C12H11NO2S2 (space group P-1) / r2SCAN+rVV10 / electric field gradient V_zz at N 6.57 ×10²¹ V/m² / η_Q(N) 0.99 / abs(C_Q) for N 3.24 MHz / N NQR frequency ν_NQR (highest line) 3.24 MHz
Cu2Ba2TeSeF2 (space group P4mm, tetragonal) / r²SCAN / barium 5p occupation number per atom 6.0 / barium 5p band centre (filled states only, valence band top at zero) -13.32 eV / copper 3d occupation number per atom 9.9 / copper 3d band centre (filled states only, valence band top at zero) -2.09 eV / tellurium 5s occupation number per atom 1.8 / tellurium 5s band centre (filled states only, valence band top at zero) -11.47 eV
CuAcCe2N4 (space group Cmcm, orthorhombic) / r²SCAN / theoretical energy gap 1.2 eV
SnRh2LaAs (space group P4/nmm, tetragonal) / r²SCAN / electric field gradient V_zz at La -2.69 ×10²¹ V/m² / η_Q(La) 0.00 / abs(C_Q) for La 13.4 MHz / La NQR frequency ν_NQR (highest line) 2.87 MHz / electric field gradient V_zz at Sn -3.69 ×10²¹ V/m² / η_Q(Sn) 0.00
PtCa3Ba (space group Pm-3m, cubic) / r²SCAN / Fermi-level density of states 0.62 per eV per atom
AuCu2Zr2 (space group P4/mbm, tetragonal) / r²SCAN / N(E_F) with SOC 0.92 per eV per atom
FeMnN2 (space group I-42d, tetragonal) / r²SCAN / second-order elastic constant C11 219 GPa / second-order elastic constant C12 144 GPa / second-order elastic constant C13 137 GPa / second-order elastic constant C33 211 GPa / second-order elastic constant C44 74.8 GPa / second-order elastic constant C66 68.6 GPa
SnCuYS3 (space group Ama2, orthorhombic) / r²SCAN / electron effective mass 0.87 m_0
AlLu3O6 (space group R-3, rhombohedral) / r²SCAN / incompressibility 177 GPa
Y4Ta2Al3C3 (space group C2/c) / r²SCAN / Fermi-level density of states 0.33 per eV per atom
Sc3Au2In3 (space group P-62m) / r²SCAN / Sc 3d partial density of states at the Fermi level per eV per Sc atom 0.75 / Au 5d partial density of states at the Fermi level per eV per Au atom 0.074 / In 5s partial density of states at the Fermi level per eV per In atom 0.044 / In 5p partial density of states at the Fermi level per eV per In atom 0.30
TaF5 (space group Pnma, orthorhombic) / r2SCAN+rVV10 / electric field gradient V_zz at Ta -26.6 ×10²¹ V/m² / η_Q(Ta) 0.30 / abs(C_Q) for Ta 2041 MHz / Ta NQR frequency ν_NQR (highest line) 433 MHz
NiAc2CeO6 (space group C2/m, monoclinic) / r2SCAN+U / shortest Ni–O bond length 2.07 Å / shortest Ce–O bond length 2.22 Å / shortest Ac–O bond length 2.50 Å
AuRh4Sr2Sb3 (space group P-4m2, tetragonal) / r²SCAN / Sr 4d partial density of states at the Fermi level per eV per Sr atom 0.42 / Rh 4d partial density of states at the Fermi level per eV per Rh atom 0.81 / Au 5d partial density of states at the Fermi level per eV per Au atom 0.23 / Sb 5s partial density of states at the Fermi level per eV per Sb atom 0.038 / Sb 5p partial density of states at the Fermi level per eV per Sb atom 0.54
V3MoRu2 (space group P4/mmm) / r²SCAN / magnetic moment 0.1 μB per atom
BaPbIn2Br6 (space group R3) / r2SCAN+rVV10 / electron effective mass for density of states calculations 1.1 m_0 / N_c at 300 K 2.9e+19 cm^-3 / splitting between the lowest and second-lowest conduction bands 0.93 eV / m_h* 1.9 m_0 / hole density-of-states effective mass 2.1 m_0 / valence-band effective DOS at 300 K 7.6e+19 cm^-3
Ba2TeS4 (space group P2_1/m, monoclinic) / r2SCAN+rVV10 shifted to the HSE06 gap / long-wavelength refractive index 2.54 / high-frequency dielectric constant ε_∞ 6.43 / n(589 nm) 2.86 / double refraction at long wavelengths 0.430 / refractive-index anisotropy at 589 nm 0.715 / direct-transition absorption onset at α = 1 × 10⁴ cm⁻¹ 2.35 eV
Tl2Ba (space group P6_3/mmc, hexagonal) / r²SCAN / NN Tl–Tl separation 3.15 Å / shortest Ba–Tl bond length 3.52 Å
C8H20N6O4S2 (space group P-1, triclinic) / r2SCAN+rVV10 / atomic volume 9 Å³ per atom; vs experimental value: volume 9.39 Å³/atom (298 K, diffraction)
AuFeNb2 (space group P4/mmm, tetragonal) / r²SCAN / mean atoms-in-molecules (AIM) charge on Nb 0.80 e / mean atoms-in-molecules (AIM) charge on Fe -0.65 e / mean atoms-in-molecules (AIM) charge on Au -0.95 e
In4Au3PdBa2 (space group P-4m2, tetragonal) / r²SCAN / reflectance (λ = 450 nm) 54 % / reflectance (λ = 550 nm) 68 % / reflectance (λ = 633 nm) 72 % / reflectance (λ = 650 nm) 72 %
FrTaF6 (space group R-3) / r2SCAN shifted to the HSE06 gap + spin-orbit coupling / long-wavelength refractive index 1.51 / high-frequency dielectric constant ε_∞ 2.27 / n(589 nm) 1.52 / double refraction at long wavelengths 0.012 / refractive-index anisotropy at 589 nm 0.013 / Abbe number (ν_d) 71
CuH4P2O6 (space group P2_1/c, monoclinic) / r2SCAN shifted to the HSE06 gap / refractive index n_b at 589 nm 1.60 / RI at 589 nm (vibration direction 47° from a) 1.61 / n (λ = 589 nm, E at 37° to c) 1.62
Ru5HfSc4 (space group P4/mmm, tetragonal) / r²SCAN (remark: metallic, and in good metals electrons carry most of the heat) / Pugh ratio (K/G) 2.37 / longitudinal elastic wave velocity (v_l) 5.39 km/s / v_t 2.80 km/s / average sound speed v_avg 3.13 km/s / characteristic Debye temperature Θ 367 K / minimum lattice thermal conductivity 0.95 W/m·K